DFT results

r²SCAN predicts that rhombohedral copper scandium oxide (CuScO$_{2}$) (space group No. 166) has a theoretical minimum direct band gap of 2.01 eV. Experiment gives CuScO2 (3-layer polytype, R-3m) an optical gap of 3.88 eV (powder, UV-vis absorption spectra).
r²SCAN gives tetragonal hafnium zirconium carbide (Hf$_{4}$ZrC$_{5}$) (space group No. 87) a shear modulus of 189 GPa and a tensile modulus of 451 GPa.
r2SCAN+rVV10 gives Mg3WO6 (space group P21/c) a theoretical bandgap of 3.6 eV.
HSE06 with spin-orbit coupling where it matters, at 300 K gives SmAgZnP₂ (space group P3m1) (remark: without spin-orbit coupling) a hole density-of-states effective mass (HSE06) of 0.50 m_e.
r²SCAN gives the (112) surface of LaRhS3 (space group Pnma) a surface energy σ of 0.9 J m⁻².
the study of adsorption in HSE06+D4 (starting from r2SCAN's structures) predicts that the (10-10) surface plane of hexagonal SrCu$_{2}$Al$_{3}$ intermetallic (space group No. 191) has an energy of adsorption of sulfur from D4-corrected HSE06 of -2.44 eV.
r²SCAN gives a (311)-oriented cubic Nb$_{4}$Ge$_{2}$C surface (space group No. 227) a surface energy σ of 2.2 J m⁻².
r²SCAN predicts that LaNbO4 (space group Cmc21) has a mean atomic volume of 14 Å3/atom. As measured, LaNbO4 (C2/c) has a volume of 13.85 Å³/atom (diffraction).
r2SCAN+rVV10 predicts that usovite (Ba$_{2}$CaMgAl$_{2}$F$_{14}$) has a mean atomic volume of 13 Å3/atom. When it is measured, the volume is 12.85 Å³/atom (diffraction).
r²SCAN gives PbYF5 (space group C2/c) a density of 6.63 g/cm3, a formation energy ΔE$_{cp}$ relative to the most competing phases of 20 meV/atom and a cohesive energy of the solid of 5.28 eV per atom.
learned potential, on a structure that it relaxed and DFT didn't predicts that the (101) surface of FeNiSi (space group Pnma) (slab: large) has a Cl adsorption energy from a machine-learned potential (geometry optimized with that potential, not DFT) of -1.67 eV, a MLIP adsorption energy of OH at the MLIP-relaxed geometry, without DFT relaxation of -0.87 eV and an adsorption energy difference (Cl minus OH) from a machine-learning interatomic potential at its own optimized geometry without DFT reoptimization of -0.798 eV.
r²SCAN predicts that tetragonal LiGeBO$_{4}$ (space group No. 82) has a formation energy of -2.3 eV per atom.
r²SCAN gives Heusler Pd$_{2}$MnSb a maximum local magnetic moment of 4.26 μ_B, a μ$_{0M}$ of 0.78 T, a modulus of the electron spin polarization P(E$_{F}$) of 8 % and an energy gain of the FM state over the most stable alternative spin configuration of 24 meV per magnetic atom. When Pd2MnSb (Fm-3m) is measured, the ordered moment is 4.4 μB (for Mn, magnetic and neutron diffraction study) and the saturation moment per atom is 1.1 μB (powder).
HSE06 with spin-orbit coupling predicts that cadmoindite (CdIn$_{2}$S$_{4}$) has a theoretical bandgap of 2.3 eV. Experimentally, it has a band gap of 2.2 eV (spinel, 298 K, indirect).
RPBE predicts that the (001) surface of HoCo2Ge2 (space group I4/mmm) (remark: on the Ho side of (001), next to Ge and Ho) has a DFT-RPBE H$_{2}$ dissociation barrier starting from the gas-phase molecule of 0.619 eV and a RPBE transition-state energy for H$_{2}$ dissociation of 0.62 eV.
r²SCAN predicts that triclinic Rb$_{2}$In$_{2}$B$_{2}$P$_{4}$O$_{16}$(OH)$_{2}$ (space group No. 2) has a self-trapped hole level depth of 2.48 eV and a hole self-trapping energy of 1.019 eV.